weberite (Na2MgAlF7): theory against experiment

Density. Calculations give 3.03 g/cm³ with r2SCAN+rVV10 and 2.99 g/cm³ with DFT-r2SCAN. Experiment gives 2.97 g/cm³ (weberite, calculated from X-ray cell).

Volume. Calculations give 11.63 Å³/atom with DFT-r2SCAN, 11.79 Å³/atom with the RPA on the volume (on PBEsol's orbitals) and 11.48 Å³/atom with r2SCAN+rVV10. Experiment gives 11.67 Å³/atom (133 K, diffraction) and 11.72 Å³/atom (diffraction).